At the WC level, CaGeTeSe (P2/m, No. 10) shows a volume per atom of 26 Å^3/atom. At the DFT (r2SCAN) level, Lu3ScB8 (P6/mmm) shows a volume per atom of 11 Å^3/atom. According to PBE0, the mercury zinc sulfide Hg2Zn3S5 (R3m, No. 160) has a volume per atom of 22 Å^3/atom. At the hybrid DFT (HSE06) level, the titanium rhenium tin sulfide TiReSn2S8 (C2/m, No. 12) shows a volume per atom of 22 Å^3/atom. At the DFT (r2SCAN) level, BeCd3Se2Te2 (Pmm2, No. 25) shows a volume per atom of 29 Å^3/atom. At the vdW-DF-cx level, the titanium nitride Ti4N (Pm-3m, No. 221) shows a volume per atom of 14 Å^3/atom. At the DFT (LDA) level, Ca3NSb (P63/mmc) shows a volume per atom of 23 Å^3/atom. Experiment gives Ca3NSb (Pm-3m) a volume of 22.87 Å³/atom (diffraction). According to PET-OMat-S+D3(BJ) (machine-learned potential), stibnite Sb2S3 (Pnma) has a volume per atom of 23 Å^3/atom. When it is measured, the volume is 24.41 Å³/atom (diffraction).